| Formula | Space group | System | observed | Theory | Remark | Result |
|---|---|---|---|---|---|---|
| FeNi2O4 | Fd-3m, No. 227 | - | - | PBE | doubtful: a missing or small moment may come from starting with too little spin, or none | unit-cell parameter a 8.111 Å; ρ 5.906 g/cm3; average nearest-neighbor distance ⟨dNN⟩ 1.863 Å |
| In2GaN3 | P3m1, No. 156 | - | - | LDA | - | unit-cell parameter a 3.386 Å; length of lattice vector c 16.62 Å; ρ 6.870 g/cm3; average nearest-neighbor distance ⟨dNN⟩ 2.028 Å; minimum distance from In to its nearest neighbors 2.101 Å; longest center-to-vertex distance in the In coordination polyhedron 2.157 Å |
| NaInS2 | R-3m | +2.4% biaxial strain in the (0001) plane | unstrained NaInS2 (R-3m): a = 3.803, c = 19.89 Å (powder, X-ray diffraction) | PBE | - | unit-cell parameter a 3.943 Å; length of lattice vector c 19.80 Å; ρ 3.775 g/cm3; average nearest-neighbor distance ⟨dNN⟩ 2.755 Å; minimum distance from In to its nearest neighbors 2.693 Å; longest center-to-vertex distance in the In coordination polyhedron 2.693 Å |
| Ag3Sb | Pmmn, No. 59 | under biaxial strain of +1% in the (010) plane | Ag3Sb (Pmmn): a = 4.85, b = 5.99, c = 5.24 Å (diffraction, on the paper's own axes); unstrained Ag3Sb (dyscrasite, Pmm2): density 9.74 g/cm³ | PBEsol | - | unit-cell parameter a 4.845 Å; lattice parameter b 5.850 Å; length of lattice vector c 5.304 Å; ρ 9.838 g/cm3; average nearest-neighbor distance ⟨dNN⟩ 2.916 Å; minimum distance from Sb to its nearest neighbors 2.926 Å |
| ZrMoN2 | P63/mmc, No. 194 | at 4 GPa | - | PBEsol | - | unit-cell parameter a 2.941 Å; length of lattice vector c 11.46 Å; ρ 8.326 g/cm3; average nearest-neighbor distance ⟨dNN⟩ 2.197 Å; mean distance between the zirconium site and the 6 closest atoms 2.273 Å |
| wolframite nickel tungstate | - | under biaxial strain of -0.75% in the (001) plane | NiWO4 (P2/c): a = 4.599, b = 5.661, c = 4.907 Å (powder, on the paper's own axes) | r2SCAN | - | unit-cell parameter a 4.552 Å; lattice parameter b 5.621 Å; length of lattice vector c 4.947 Å; ρ 8.042 g/cm3; average nearest-neighbor distance ⟨dNN⟩ 1.883 Å; minimum distance from Ni to its nearest neighbors 2.032 Å |
| CrMoN2 | P3m1, No. 156 | uniaxial strain ε = -3% along [1-100] | - | PBE | - | unit-cell parameter a 5.501 Å; length of lattice vector c 5.435 Å; ρ 8.054 g/cm3; average nearest-neighbor distance ⟨dNN⟩ 2.043 Å; minimum distance from Mo to its nearest neighbors 2.046 Å; longest center-to-vertex distance in the Mo coordination polyhedron 2.184 Å |
| TiWAl | P-6m2, No. 187 | at 7.5 GPa | - | PBEsol | - | unit-cell parameter a 4.434 Å; length of lattice vector c 2.629 Å; ρ 9.598 g/cm3; average nearest-neighbor distance ⟨dNN⟩ 2.583 Å; minimum distance from Ti to its nearest neighbors 2.560 Å; longest center-to-vertex distance in the Ti coordination polyhedron 2.878 Å |
| thallium gallium diselenide | I4/mcm, No. 140 | - | a = 8.053, c = 6.417 Å, density 6.72 g/cm³ (TlSe type, high-pressure form II, directly measured density) | r2SCAN | - | unit-cell parameter a 8.131 Å; length of lattice vector c 6.456 Å; ρ 6.724 g/cm3; average nearest-neighbor distance ⟨dNN⟩ 2.637 Å |
| Mn2TlSb2 | Iba2 | - | - | PBE | - | unit-cell parameter a 7.430 Å; lattice parameter b 8.694 Å; length of lattice vector c 7.745 Å |
| TaCr5N6 | P-6m2 | at 12 GPa | - | PBE | - | unit-cell parameter a 2.712 Å; length of lattice vector c 15.72 Å; ρ 8.708 g/cm3; average nearest-neighbor distance ⟨dNN⟩ 2.027 Å; minimum distance from Cr to its nearest neighbors 2.011 Å; longest center-to-vertex distance in the Cr coordination polyhedron 2.023 Å |
| BaPd2P2 | P4/mmm, No. 123 | at 1 GPa | BaPd2P2 (CeMg2Si2 type, P4/mmm) at ambient pressure: a = 4.256, c = 5.647 Å (powder) | PBE | - | unit-cell parameter a 4.284 Å; length of lattice vector c 5.644 Å; ρ 6.607 g/cm3; average nearest-neighbor distance ⟨dNN⟩ 2.633 Å; minimum distance from P to its nearest neighbors 2.407 Å; longest center-to-vertex distance in the P coordination polyhedron 2.457 Å |
| Mo5B6 | Cmmm, No. 65 | under biaxial strain of +3% in the (010) plane | - | PBEsol | - | unit-cell parameter a 3.158 Å; lattice parameter b 21.80 Å; length of lattice vector c 3.226 Å; ρ 8.141 g/cm3; average nearest-neighbor distance ⟨dNN⟩ 2.060 Å; minimum distance from Mo to its nearest neighbors 2.285 Å |
| Ag4SeTe | Pc, No. 7 | - | - | r2SCAN | - | unit-cell parameter a 7.807 Å; lattice parameter b 4.458 Å; length of lattice vector c 8.966 Å; ρ 8.095 g/cm3; average nearest-neighbor distance ⟨dNN⟩ 2.760 Å; angle β between the conventional lattice vectors a and c 123.0 deg |
| tetragonal perovskite barium titanate | - | - | a = 3.992, c = 4.036 Å (tetragonal perovskite, 298 K), density 5.9 g/cm³ (single crystal, given as specific gravity) | r2SCAN | - | unit-cell parameter a 3.973 Å; length of lattice vector c 4.110 Å; ρ 5.969 g/cm3; average nearest-neighbor distance ⟨dNN⟩ 2.085 Å; longest center-to-vertex distance in the O coordination polyhedron 1.993 Å |
| Al7PAs6 | Imm2, No. 44 | under biaxial strain of -1% in the (001) plane | - | PBE | - | unit-cell parameter a 3.995 Å; lattice parameter b 27.95 Å; length of lattice vector c 5.752 Å; ρ 3.462 g/cm3; average nearest-neighbor distance ⟨dNN⟩ 2.448 Å; minimum distance from As to its nearest neighbors 2.466 Å |
| TaNb3N4 | C2/m, No. 12 | - | - | r2SCAN | - | unit-cell parameter a 10.32 Å; lattice parameter b 3.096 Å; length of lattice vector c 5.478 Å; ρ 9.914 g/cm3; average nearest-neighbor distance ⟨dNN⟩ 2.154 Å; angle β between the conventional lattice vectors a and c 99.33 deg |
| PZT 50/50 | P4/mmm, No. 123 | - | - | PBEsol | - | unit-cell parameter a 5.685 Å; length of lattice vector c 4.060 Å; ρ 8.220 g/cm3; average nearest-neighbor distance ⟨dNN⟩ 2.149 Å; minimum distance from Pb to its nearest neighbors 2.842 Å; longest center-to-vertex distance in the Pb coordination polyhedron 2.858 Å |
| ScInO3 | R32 | +0.5% uniaxial strain along [1-100] | - | PBEsol | - | unit-cell parameter a 5.417 Å; length of lattice vector c 14.43 Å; ρ 5.665 g/cm3; average nearest-neighbor distance ⟨dNN⟩ 2.092 Å; minimum distance from Sc to its nearest neighbors 2.065 Å; longest center-to-vertex distance in the Sc coordination polyhedron 2.188 Å |
| Ta3AlC2 MAX phase | - | - | a = 3.09, c = 19.16 Å, density 12.2 g/cm³ (theoretical density from lattice parameters) | r2SCAN | - | unit-cell parameter a 3.089 Å; length of lattice vector c 19.22 Å; ρ 12.41 g/cm3; average nearest-neighbor distance ⟨dNN⟩ 2.304 Å; minimum distance from Al to its nearest neighbors 2.851 Å; longest center-to-vertex distance in the Al coordination polyhedron 3.089 Å |
| In2Fe2CSe | P4mm, No. 99 | under biaxial strain of -0.8% in the (001) plane | - | PBEsol | - | unit-cell parameter a 3.542 Å; length of lattice vector c 8.216 Å; ρ 6.963 g/cm3; average nearest-neighbor distance ⟨dNN⟩ 2.325 Å; minimum distance from In to its nearest neighbors 2.813 Å; longest center-to-vertex distance in the In coordination polyhedron 3.726 Å |
| RbLiF2 | C2/c, No. 15 | uniaxial strain ε = +2.4% along [100] | RbLiF2 (C2/c): a = 5.83, b = 11.16, c = 7.86 Å (diffraction, on the paper's own axes) | PBEsol | - | unit-cell parameter a 5.926 Å; lattice parameter b 11.06 Å; length of lattice vector c 7.723 Å; ρ 3.444 g/cm3; average nearest-neighbor distance ⟨dNN⟩ 2.075 Å; minimum distance from Li to its nearest neighbors 1.822 Å |
| HfZrSiGeTe8 | - | sheet, +1% uniaxial strain along a shortest lattice vector | - | PBE | - | unit-cell parameter a 4.046 Å; lattice parameter b 11.02 Å; average nearest-neighbor distance ⟨dNN⟩ 2.732 Å; height difference Δz between the highest and lowest atoms 7.391 Å; minimum distance from Te to its nearest neighbors 2.640 Å; longest center-to-vertex distance in the Te coordination polyhedron 3.010 Å |
| PdNiSi2 | Pmc21, No. 26 | under biaxial strain of -3% in the (100) plane | - | PBE | - | unit-cell parameter a 3.532 Å; lattice parameter b 5.752 Å; length of lattice vector c 5.248 Å; ρ 6.892 g/cm3; average nearest-neighbor distance ⟨dNN⟩ 2.328 Å; minimum distance from Pd to its nearest neighbors 2.393 Å |
| Sn2Si3CGe4 | R3m, No. 160 | - | - | PBEsol | - | unit-cell parameter a 3.916 Å; length of lattice vector c 48.89 Å; ρ 4.790 g/cm3; average nearest-neighbor distance ⟨dNN⟩ 2.370 Å; minimum distance from Si to its nearest neighbors 2.305 Å; longest center-to-vertex distance in the Si coordination polyhedron 2.405 Å |
| RhPb2 | I4/mcm, No. 140 | - | a = 6.674, c = 5.831 Å (diffraction) | r2SCAN | - | unit-cell parameter a 6.736 Å; length of lattice vector c 5.882 Å; ρ 12.88 g/cm3; average nearest-neighbor distance ⟨dNN⟩ 2.912 Å |
| TiVO4 | - | nanosheet, uniaxial ΔL/L0 = +1.5% along the in-plane direction orthogonal to a shortest lattice vector | - | PBEsol | - | unit-cell parameter a 2.900 Å; lattice parameter b 5.151 Å; average nearest-neighbor distance ⟨dNN⟩ 1.937 Å; height difference Δz between the highest and lowest atoms 1.925 Å; minimum distance from Ti to its nearest neighbors 1.948 Å; longest center-to-vertex distance in the Ti coordination polyhedron 1.988 Å |
| Ti3AlC2 | P63/mmc | - | a = 3.075 Å (312 MAX phase), density 4.25 g/cm³ (hexagonal) | PBEsol | - | unit-cell parameter a 3.051 Å; length of lattice vector c 18.50 Å; ρ 4.334 g/cm3; average nearest-neighbor distance ⟨dNN⟩ 2.216 Å; minimum distance from Al to its nearest neighbors 2.879 Å; longest center-to-vertex distance in the Al coordination polyhedron 3.051 Å |
| NbWTe4 | P-6m2, No. 187 | uniaxial strain ε = +2% along [1-100] | - | rev-vdW-DF2 | - | unit-cell parameter a 3.651 Å; length of lattice vector c 13.82 Å; ρ 8.300 g/cm3; average nearest-neighbor distance ⟨dNN⟩ 2.770 Å; minimum distance from Te to its nearest neighbors 2.748 Å; longest center-to-vertex distance in the Te coordination polyhedron 2.806 Å |
| cobalt | Fm-3m, No. 225 | - | a = 3.544 Å (291 K, diffraction), density 8.7 g/cm³ (β, fcc (A1), 291 K) | PBEsol | - | unit-cell parameter a 3.463 Å; ρ 9.425 g/cm3; average nearest-neighbor distance ⟨dNN⟩ 2.449 Å |
| Na4SrTe2F2 | P4/mmm, No. 123 | - | - | PBE+D3(BJ) | - | unit-cell parameter a 4.560 Å; length of lattice vector c 12.86 Å; ρ 2.935 g/cm3; average nearest-neighbor distance ⟨dNN⟩ 2.618 Å |
| SrPbRu2O6 | P4/mmm, No. 123 | - | - | PBE | - | unit-cell parameter a 3.978 Å; length of lattice vector c 7.967 Å; ρ 7.812 g/cm3; average nearest-neighbor distance ⟨dNN⟩ 2.151 Å |